formula & symmetry & case & functional & remark & ω_max(Γ) [1/cm] & measured \\
\hline
costibite CoSbS & Pmn21 & - & DFT (PBEsol) & without LO-TO splitting & 358 & - \\
CdMg5S5Se & P3m1 & - & PET-OMAD-S (machine-learned potential) & without LO-TO splitting & 388 & - \\
AlB2-type ScB2 & P6/mmm & - & hybrid DFT (HSE06) & without LO-TO splitting & 824 & - \\
Y-Ag-Sn compound Y2AgSn & P4/mmm & - & PET-OMAD-S (machine-learned potential) & without LO-TO splitting & 180 & - \\
calcium lanthanum titanium oxide CaLa2TiO6 & R3 & - & DFT (r2SCAN) & doubtful; without LO-TO splitting & 695 & - \\
La-Pt-Ga compound LaPtGa3 & I4mm & - & DFT (PBEsol) & without LO-TO splitting & 224 & - \\
CaInO2I & C2/m & - & DFT (PBEsol) & without LO-TO splitting & 540 & - \\
ScSnTe & P4/nmm & -0.5% biaxial strain in the (001) plane & hybrid DFT (HSE06) & doubtful: the cell may not be fully relaxed; without LO-TO splitting & 199 & - \\
spinel cadmium indate & Fd-3m & biaxial ε_∥ = +2.4%, (111) plane & DFT (r2SCAN) & without LO-TO splitting & 579 & - \\
CoNiW2Sb4 & P-3m1 & - & DFT (PBEsol) & without LO-TO splitting & 247 & - \\
Ru4Al3Sn & Pmmm & - & DFT (PBEsol) & without LO-TO splitting & 350 & - \\
PbTe (lead(II) telluride) & P6_3/mmc & [11-20] axis strained uniaxially by +0.8% & SevenNet-l3i5 (machine-learned potential) & without LO-TO splitting & 97 & unstrained PbTe (Fm-3m): highest zone-centre phonon = 31.69 cm⁻¹ (300 K, zone-centre TO phonon) \\
Rh-Cu-Ag compound RhCuAg4 & Pmmm & - & SevenNet-0 (machine-learned potential) & without LO-TO splitting & 180 & - \\
tin scandium telluride SnSc2Te4 & R-3m & - & rVV10 & without LO-TO splitting & 225 & - \\
Cu-Ag compound CuAg & I4_1/amd & - & DFT (LDA) & without LO-TO splitting & 235 & - \\
strontium scandium indium oxide Sr2Sc3InO8 & Cm & +2.25% biaxial strain parallel to (100), zero out-of-plane strain & DFT (r2SCAN) & without LO-TO splitting & 617 & - \\
Sr-Ga compound SrGa6 & P4/mmm & - & PET-MAD-S 1.6 (machine-learned potential) & without LO-TO splitting & 263 & - \\
Mg-Rh compound Mg2Rh & I4/mcm & - & SevenNet-l3i5 (machine-learned potential) & without LO-TO splitting & 269 & - \\
LuScS2BrCl & Pmm2 & - & r2SCAN+D3(BJ) & without LO-TO splitting & 339 & - \\
ordered AlAs0.8Sb0.2 & I-4 & [001] axis strained uniaxially by -1.6% & DFT (PBEsol) & without LO-TO splitting & 350 & - \\
KMgPCl6 & P312 & +3.6% biaxial strain in the (10-10) plane & DFT (r2SCAN) & without LO-TO splitting & 370 & - \\
TaWGeSi3 & P4mm & biaxial ε_∥ = +0.8%, (100) plane & DFT (PBEsol) & without LO-TO splitting & 376 & - \\
barium iron rhodium phosphide BaFeRhP2 & I-4m2 & - & hybrid DFT (HSE06) & without LO-TO splitting & 413 & - \\
zinc-blende cadmium selenide & - & [111] axis strained uniaxially by -0.8% & DFT (PBEsol) & without LO-TO splitting & 169 & unstrained CdSe (zincblende, F-43m): zone-centre TO phonon = 169 cm⁻¹ (300 K) \\